Calculated properties

When the (001) surface of Hf1 O4 V1 (space group P2_1/c) (film thickness 9.7 Å) is calculated with GGA-PBEsol, the net magnetic moment μ is 0.17 μB per atom.
When Co1 Ta2 (space group I4/mcm) is calculated with SOGGA11, the average volume per atom is 16.0 Å^3/atom. In the lab, it shows a volume of 15.49 Å³/atom (diffraction).
We ran rVV10 on Au2 Ba3 In7 (space group R-3m) and found that its density of electronic states g(E) within roughly 0.4 eV on either side of the Fermi level is 0.515 states/eV per atom.
When a neutral tellurium vacancy defect (VTe) (next to 3 Mg and 1 Zn) in Be1 Mg1 Te4 Zn2 (space group P3m1) (32-atom supercell) is calculated with DD-PBE0, the calculated widest DOS gap near the Fermi level E_F is 2.078 eV and the calculated gap between the highest occupied and lowest unoccupied levels is 2.078 eV.
We ran HSE on Zr2CoGe (space group P21/m) and found that its density of electronic states g(E) within roughly 0.2 eV on either side of the Fermi level is 0.752 states/eV per atom.
When a (110) surface slab of Ag5 Ba3 (around 9 angstroms thick, outermost barium swapped out for lanthanum) is calculated with GGA-PBEsol, the vacuum work function is 2.99 eV.
We ran DFT-LDA on a substitutional lead impurity at the antimony site (PbSb) (site 2 of 3) in Bi1 Ge2 Sb3 Te8 (space group Cm) (1 in every 9 substituted) (remark: doubtful: it includes the strain energy of another functional's geometry) and found that its substitution energy E_sub is -0.41 eV.
When a substitutional tellurium impurity at the sulfur site (TeS) (site 1 of 3) in ordered ZnS0.5Se0.5 (space group Cm) (1 in every 9 substituted) is calculated with SevenNet-l3i5 (machine-learned potential), the substitution energy E_sub is 0.84 eV.
We ran DFT-LDA on the (100) surface of Ag1 Hg1 Rb1 Te2 (space group C2/m) (film thickness 6.9 Å) and found that its calculated min. direct gap is 0.638 eV.
We ran HSE on Ba3 Ge4 (space group Immm) and found that its calculated band-gap energy is 0.00 eV.
When the (010) surface of Ga5 Ru6 Ta1 (space group Cmmm) (film thickness 19.2 Å) is calculated with r²SCAN, the surface energy σ is 1.93 J/m^2.
We ran HISS on the (010) surface of S1 Se2 Zn3 (space group Cc) (film thickness 11.8 Å) and found that its ionization potential (IP) is 6.73 eV.
When a substitutional indium impurity at the silver site (InAg) in Ag1 Cu1 Sn1 (space group F-43m) (1 in every 8 substituted) is calculated with PET-OMAD-S (machine-learned potential), the substitution energy E_sub is -0.43 eV.
We ran DFT-LDA on a substitutional tellurium impurity at the sulfur site (TeS) (site 1 of 7) in Hf3 S7 Se1 Zr1 (space group P3m1) (1 in every 28 substituted) (remark: doubtful: it includes the strain energy of another functional's geometry) and found that its substitution energy E_sub is 1.37 eV.
When a substitutional ruthenium impurity at the tungsten site (RuW) (4-fold site) in La2W3O12 (lanthanum(III) tungstate) (space group C2/c) (1 in every 6 substituted) is calculated with HSEsol, the calculated widest DOS gap near the Fermi level E_F is 2.464 eV, the calculated gap between the highest occupied and lowest unoccupied levels is 2.464 eV, the cell spin magnetic moment is 2 μ_B and the largest on-site spin moment is 0.907 μ_B.
We ran MVS on a neutral nitrogen vacancy defect (VN) (site 1 of 2) in Al4 C1 Hf8 N3 (space group P-3m1) (48-atom supercell) and found that its density of electronic states g(E) within roughly 0.4 eV on either side of the Fermi level is 0.347 states/eV per atom.
We ran r²SCAN+D3(BJ) on Ag3 Ba3 Ca1 Pd3 Sr2 (space group C2) and found that its density of electronic states g(E) within roughly 0.4 eV on either side of the Fermi level is 0.481 states/eV per atom and its energy of mixing ΔE_mix (reference states: BaSrPdAg and BaCaPdAg, both in space group Amm2) is 1.154 meV per atom.
We ran r²SCAN on As8 Mo1 Nb2 Ta1 (space group Pm) and found that its E_f is -0.50 eV per atom.
When the (11-20) surface of FrCrSe2 (space group R-3m) (3.9 Å film) is calculated with r²SCAN, the surface energy σ is 0.19 J/m^2.
We ran DFT-LDA on a substitutional bismuth impurity at the tin site (BiSn) in ordered Sn0.2Ge0.2Si0.6 (space group R-3m) (1 in every 6 substituted) (remark: doubtful: it includes the strain energy of another functional's geometry) and found that its substitution energy E_sub is 1.10 eV.
When Ra2 Si1 (space group Fm-3m) is calculated with r²SCAN, the lattice constant a is 8.220 Å.
When a neutral Ni vacancy in LiScNiSi (space group F-43m) (32-atom cell) is calculated with PBEsol0, the calculated widest DOS gap near the Fermi level E_F is 1.000 eV and the calculated gap between the highest occupied and lowest unoccupied levels is 1.000 eV.
When the (11-20) surface of Br6 Sn1 Zr1 (space group R-3) (film thickness 13.6 Å) is calculated with HISS (remark: doubtful: the cells may differ in a second way, such as a distortion that only some of them made, so their differences needn't come from the stated change), the ionization potential (IP) is 7.77 eV.
We ran r²SCAN on a substitutional scandium impurity at the strontium site (ScSr) in orthorhombic SrCuO2 (1 in every 8 substituted) and found that its density of electronic states g(E) within roughly 0.4 eV on either side of the Fermi level is 0.219 states/eV per atom.
We ran r²SCAN on the (11-20) surface of F6 K1 U1 (space group R-3) (film thickness 3.8 Å) and found that its CBM depth below vacuum is 4.64 eV.
When a substitutional beryllium impurity at the tin site (BeSn) in Ni3 Sn1 (space group P6_3/mmc) (1 in every 6 substituted) is calculated with r²SCAN+SOC, the density of electronic states g(E) within roughly 0.4 eV on either side of the Fermi level is 0.955 states/eV per atom.
We ran rev-vdW-DF2 on a substitutional indium impurity at the magnesium site (InMg) (next to 2 Ag, 9 Mg and 3 Rh) in Ag1 Mg3 Rh1 (space group C2/c) (1 in every 18 substituted) and found that its density of electronic states g(E) within roughly 0.4 eV on either side of the Fermi level is 0.406 states/eV per atom.
When the (0001) surface of Ir1 Ru3 (space group P6_3/mmc) (film thickness 8.6 Å) is calculated with vdW-DF3-opt1 (remark: doubtful: it includes the strain energy of another functional's geometry), the surface energy σ is 3.04 J/m^2.
When a substitutional oxygen impurity at the carbon site (OC) (site 3 of 8) in 24R-carborundum (space group R3m) (3.12% O doping) is calculated with GGA-PBEsol (remark: doubtful), the cell spin magnetic moment is 0.482 μ_B and the largest on-site spin moment is 0.042 μ_B.
When the (100) surface of Cu1 Ir1 S2 (space group C2/m) (film thickness 17.5 Å) is calculated with DFT-LDA, the CBM depth below vacuum is 3.77 eV.
When Ag1 Au1 Pt2 Sc4 (space group R-3m) is calculated with HISS, the calculated band-gap energy is 0.00 eV.
We ran HISS on a substitutional calcium impurity at the magnesium site (CaMg) in Mg1 Ni2 Sc3 (space group P4/mmm) (25% Ca doping) and found that its density of electronic states g(E) within roughly 0.4 eV on either side of the Fermi level is 0.516 states/eV per atom.